First-principles data

[GW (G₀W₀@PBE)] rutile GeO2 (space group P42/mnm), +2.25% shear strain between [100] and [001]: calculated smallest direct gap = 3.050 eV [lab value: unstrained GeO2 (rutile, P42/mnm): band gap 4.6 eV (single crystal, spectroscopic ellipsometry)]
[DFT (PBEsol)] SnGeO4 (space group Cmmm): cell volume per atom = 10.8 Å^3/atom
[RPBE] SbAlP2 (space group P-4m2) (remark: without LO-TO splitting): maximum zone-center phonon frequency (no LO-TO splitting) = 373 cm^-1
[SCAN] Ti3Mo4 (space group C2/m) (remark: doubtful: it includes the strain energy of another functional's geometry): ΔEf = -0.14 eV/atom
[revTPSS] HfW3C2N2 (space group Pmm2) (remark: doubtful: it includes the strain energy of another functional's geometry): ΔEf = -0.33 eV/atom
[GFN1-xTB (tight binding)] Si2CGe (space group P3m1), P = 2 GPa: cell volume per atom = 16.3 Å^3/atom
[DFT (r2SCAN)] ZrNb2MoN4 (space group P3m1): cell volume per atom = 11.0 Å^3/atom
[DFT (PBE)] MgCd5S3Se3 (space group P3m1), -1.5% (0001) biaxial strain: cell volume per atom = 27.0 Å^3/atom
[DFT (PBE)] GaAl5PSb4As (space group Pm), -0.75% biaxial strain in the (100) plane: conduction-band effective mass = 0.13 m_0
[DFT-LDA] Ge3SO6 (space group Cmcm), P = 2 GPa (remark: doubtful): reciprocal of the direction-averaged inverse hole effective mass = 2.302 m_0
[PET-MAD-S 1.6+D3(BJ) (machine-learned potential)] Y2ScInN4 (space group C2/m): cell volume per atom = 13.1 Å^3/atom
[MACE-MPA-0 (machine-learned potential)] cubic perovskite BaMoO3, -1% (110) biaxial strain: cell volume per atom = 14.2 Å^3/atom
[DFT-LDA] Sc4AlN5 (space group C2/m): ΔEf = -2.37 eV/atom
[PBE+U] BaB2MnO6 (space group R-3c): lattice parameter along the a axis = 4.913 angstrom, cell length c = 34.92 angstrom
[DFT-LDA] HgBrI (space group P-4m2): conduction-band effective mass = 0.17 m_0
[optB86b-vdW] VCrS4 (space group P-6m2), at the lattice parameters of MoCrS4: density of states within about 0.2 eV of the Fermi energy = 0.305 states/eV per atom, DOS spin polarization near EF = -28.60 %, maximum local spin moment = 0.733 μ_B